Ca2WInO6 [Fm-3m, no. 225] (at 8 GPa) was studied in r2SCAN, where its volume per atom equals 12.6 A^3/atom.
Within PET-OMAD-S (machine-learned potential), Zr6AgSn [Pm-3] is found to have a volume per atom of 21.0 A^3/atom.
Within mBEEF, AgHg2GaTe4 [I-42m] (-0.75% biaxial strain in the (001) plane) is found to have a volume per atom of 32.5 A^3/atom.
Li2SnGeO4 [Cm] was studied in r2SCAN, where its volume per atom equals 12.1 A^3/atom.
MnPd11 [Immm] was studied in PBEsol (remark: not the ground state), where its volume per atom equals 14.5 A^3/atom.
CoPd2 [C2/m, no. 12] (spins ferromagnetic) was studied in PBEsol, where its volume per atom equals 13.4 A^3/atom.
Within PBEsol, In4BP2Sb3 [C2, no. 5] is found to have a volume per atom of 22.1 A^3/atom.
Measurements on CdSe (P63mc) find a volume of 28.05 Å³/atom (diffraction). Within rev-vdW-DF2, rock salt CdSe is found to have a volume per atom of 23.1 A^3/atom.
Within PBEsol, CsSe3 [P-1, no. 2] (+1.6% uniaxial strain along [001]) is found to have a volume per atom of 33.6 A^3/atom.
Within PBEsol, TaMn4PtC2 [Immm, no. 71] is found to have a volume per atom of 10.5 A^3/atom.
Within SevenNet-0 (machine-learned potential), BaNiS2O8 [R-3, no. 148] is found to have a volume per atom of 13.1 A^3/atom.
Measurements on PbHfO3 (Pbam) find a volume of 14.12 Å³/atom (diffraction). Within r2SCAN, cubic PbHfO3 [Pm-3m] is found to have a volume per atom of 14.0 A^3/atom.
Within HSE06, Ti2HfC [P63/mmc, no. 194] is found to have a volume per atom of 15.2 A^3/atom.
Experimentally, CO2 (Pa-3) at ambient pressure has a volume of 14.82 Å³/atom (150 K, diffraction). CO2 [P42/mnm] (at 1 GPa) was studied in LDA, where its volume per atom equals 11.7 A^3/atom.
Within HSE06+D3, HfZrTiSe6 [P312, no. 149] (+1% biaxial strain in the (0001) plane) is found to have a volume per atom of 25.0 A^3/atom.
Within HSE06, Nb3Cr [P63/mmc, no. 194] is found to have a volume per atom of 16.7 A^3/atom.